First-principles data

formula	space group	case	measured	theory	volume [Å3/atom]
BaCo2(PO4)2	P-3	-	volume = 15.01 Å³/atom (diffraction)	r2SCAN+U	15.4
barium metaniobate	Pmma	-	BaNb2O6 (P21/c): volume = 13.86 Å³/atom (diffraction)	r2SCANh	13.9
Cd4ZnS5	R3m	-	-	r2SCAN	24.2
Ba1 Ge1 Ni1	Pnma	-	volume = 25.03 Å³/atom (293 K, diffraction)	r2SCAN	25.3
Mg3Pd	P63cm	-	volume = 19.39 Å³/atom (293 K, diffraction)	r2SCAN	19.1
Ga8 Ir1 Lu2	P4/mmm	-	-	r2SCAN	17.8
orpiment (arsenious sulfide)	-	-	volume = 23.38 Å³/atom (diffraction)	r2SCAN+rVV10	23.6
Hg2Cd2ZnSe5	I-4m2	-	-	r2SCAN+rVV10	27.3
Ag1 Al72 La23	P6̄m2	-	-	PBEsol	21.5
Ba2 Ir3 O8	C2/m	-	-	r2SCAN+rVV10	14.9
As3 Sc10 Te3	P6̄2m	-	-	PBEsol	20.3
α-BiB3O6	C2	-	volume = 11.13 Å³/atom (diffraction)	r2SCANh	11.3
Er1 Ga1 Pd1	Pnma	-	-	r2SCAN	19.0
Gd1 Mn3 O12 V4	Im3̄	-	-	r2SCAN	10.2
CrB-type LaGa	Cmcm	no spin	-	r2SCAN	28.1
Al12 Li1	I4/mmm	-	-	r2SCAN	17.3